First-principles data

## GdYPt2Sb2 (R3m)
DFT (PBEsol) results
maximum spin magnetic moment on a single atom: 6.818 μ_B

## Pt3Al7 (Im-3m), -3% biaxial strain in the (110) plane
MEAM (force field) results
remark: doubtful: the cells may differ in a second way, such as a distortion that only some of them made, so their differences needn't come from the stated change
average volume per atom: 18 Å³/atom

## Sc2SnO5 (Cmcm)
DFT (PBEsol) results
average volume per atom: 13 Å³/atom

## Pb3SO6 (Cmcm)
PBE0@PBE results
calculated min. direct gap: 4.633 eV

## WMoS4 (Pm)
HSE03 results
calculated band-gap energy: 1.2 eV
measured: WMoS4 (alloy, P63/mmc): band gap 1.4 eV (photoluminescence at ambient conditions)

## LuIn2GaO6 (R3)
SevenNet-l3i5 (machine-learned potential) results
remark: without LO-TO splitting
top zone-centre optical mode: 600 cm-1

## Y2GeSiO7 (Cm), +2% biaxial strain in the (001) plane, other dimensions held
WC results
electron effective mass m*: 0.47 m_0

## WSeTe (P63mc), (0001) in-plane biaxial strain of -0.75%
PBE+D3(BJ) results
lowest q = 0 optical phonon frequency ν_opt (minus sign if imaginary): 27.95 cm-1
orientationally averaged electronic relative permittivity εr,∞: 15.14

## PbTi2SnS6 (P4/mmm)
DFT (PBEsol) results
mean density of states in a window of roughly ±0.2 eV centred on EF: 0.307 states/eV per atom

## Sr2OBr2 (Cmmm), in the Ba2OBr2 lattice
DFT (PBE) results
nearest-neighbor distance averaged over all atoms: 2.913 angstrom
avg. NN distance at the Sr site (2 neighbors): 2.525 angstrom

## GeSi2N4 (Imma), applied [010]–[001] shear of +3.38%
DFT (PBEsol) results
nearest-neighbor distance averaged over all atoms: 1.827 angstrom
shortest bond length from Ge to its first coordination sphere: 1.957 angstrom
d_max from Ge to its first coordination shell: 1.984 angstrom

## NbMoS3Se (P3m1)
PBE+D3(BJ) results
mean density of states in a window of roughly ±0.2 eV centred on EF: 0.458 states/eV per atom

## Ta2ReRu (Fm-3m)
DFT (PBE) results
average volume per atom: 16 Å³/atom

## Zr3TiO8 (Amm2)
MACE-MPA-0+D3(BJ) (machine-learned potential) results
average volume per atom: 11 Å³/atom

## GeSi2O6 (C222)
DFT (PBEsol) results
electron effective mass m*: 0.54 m_0

## InGaAl2O6 (R3), (0001) in-plane biaxial strain of +0.8%
DFT (PBE) results
E(ε) − E(0): 1.651 meV per atom
average in-plane normal stress (+ tensile, − compressive): 3.581 GPa

## TiPtSe2Te2 (P3m1), +1.5% equibiaxial strain in (0001), other strain components zero
PBE+D3(BJ) results
E(ε) − E(0): 4.882 meV per atom
average in-plane normal stress (+ tensile, − compressive): 2.234 GPa

## Zr2Sn3O10 (Cmmm)
DFT (PBEsol) results
electron effective mass m*: 0.36 m_0

## ScCuZr2O6 (I-42m)
DFT (PBEsol) results
average volume per atom: 12 Å³/atom

## TiW3 (Ama2)
EAM (force field) results
average volume per atom: 17 Å³/atom

## InAlN2 (P-4m2)
PET-OMAD-S+D3(BJ) (machine-learned potential) results
relative energy E_rel (reference: Pmn21 structure): 0.82 meV per atom

## Al8P3As5 (Cm), Cm chemical order, 33% hetero-pairs
DFT (PBE) results
formation enthalpy: -0.5 eV per atom

## ZrTiSe4 (P-4m2)
DFT (PBEsol) results
average volume per atom: 22 Å³/atom
measured: ZrTiSe4 (P2/m): volume 23.13 Å³/atom (diffraction)

## SiC (P63/mmc), in the GeC lattice
DFT (LDA) results
electron effective mass m*: 0.12 m_0
measured: unstrained SiC (phase not stated): electron mass 0.6 m_e (mean value)